| Formula | Space group | Case | Functional | Remark | Result | experiment |
|---|---|---|---|---|---|---|
| I3SnSr2 | P-3m1, no. 164 | gap: HSE06, wavelength: 589, thickness: 500 | r2SCAN+rVV10 with independent particles and HSE06's gap, where absorption reaches 1 per μm | 0.65 eV above the gap | E(α = 1 μm⁻¹) 1.29 eV | - |
| BaIr2Ni2O12Rb3 | R3m, no. 160 | - | DFT-r2SCAN | - | density 6.59 g/cm3; formation energy with respect to competing phases 52 meV atom⁻¹; E_coh 4.43 eV atom⁻¹; electronic DOS g(EF) 0.44 per eV per atom | - |
| ordered W4.75Mo0.25Si | P4/mmm, no. 123 | - | DFT-r2SCAN | - | K0 299 GPa | - |
| V5Si3 | C2/m | no spin | DFT-r2SCAN | - | volume per atom 13.0 Å3/atom | V5Si3 (I4/mcm): volume 13.21 Å³/atom (diffraction) |
| AlIn2 | P4/nmm, no. 129 | - | DFT-r2SCAN | - | volume per atom 23.1 Å3/atom | - |
| Ga3MoZr | Pmma, no. 51 | - | DFT-r2SCAN | - | ΔEf -0.31 eV atom⁻¹ | - |
| MoN5W2 | C2/m, no. 12 | - | DFT-r2SCAN | - | volume per atom 11.5 Å3/atom | - |
| AlCoIn2O6 | Amm2, no. 38 | - | DFT-r2SCAN | the magnetic order is undecided | maximum local moment m_max 2.54 μB; μ0M 0.00 T | - |
| IrRh4Zr | P4/mmm, no. 123 | - | DFT-r2SCAN | - | formation energy with respect to competing phases 25 meV atom⁻¹; electronic DOS g(EF) 0.86 per eV per atom | - |
| Al2O7Sb2Sr | R32, no. 155 | - | DFT-HSE06 | - | calculated bandgap energy 4.38 eV | - |
| FeMn2Ru | I4/mmm, no. 139 | (112) surface | DFT-r2SCAN | - | surface energy per unit area 2.08 J/m² | - |
| AlFe3O6 | Ia-3, no. 206 | - | r2SCAN+U | - | ΔEf -2.08 eV atom⁻¹ | - |